r2SCAN+D4 gives hexagonal NeAs2 (space group No. 194) a magnetic moment per atom of 0.00 μB/atom.
r2SCAN+rVV10 gives Pb2(BO3)(IO3) (space group P3) a ρ of 6.04 g/cm³, an E_hull (compound itself excluded from the hull) of 129 meV/atom and an E_coh of 4.36 eV atom⁻¹.
r2SCAN meta-GGA gives hexagonal RuTc3Sc2 (space group No. 194) a formation enthalpy of -0.37 eV atom⁻¹.
r2SCAN+rVV10 gives pašavaite (Pb2Pd3Te2) an average volume per atom of 23.6 Å³/atom. In experiments on it, the volume is 23.04 Å³/atom (diffraction).